First-principles data

Ni3Pt5Co2 in C2/m, monoclinic by PET-OMat-S (machine-learned potential) -> enthalpy of formation -0.1 eV atom⁻¹
H6AlO4I in C2/c, monoclinic, germanium atom occupying an aluminum lattice site, 1 in 4 by LDA (remark: doubtful: it includes the strain energy of another functional's geometry) -> ΔE_sub 6.2 eV
CoAg2Ba2O2Se2(1 0 0) slab in I4/mmm, tetragonal, 4.0 Å film by PBEsol+DMFT -> calculated bandgap energy 0.0 eV; vs experimental value: bulk CoAg2Ba2O2Se2 (I4/mmm): band gap = 1.49 eV (optical)
Pt3Nb in Pmmn, orthorhombic, gold atom occupying a platinum lattice site (site 2 of 2), 1 in 24 by PBEsol -> average DOS within approximately ±0.4 eV of the Fermi level 0.581 states/eV per atom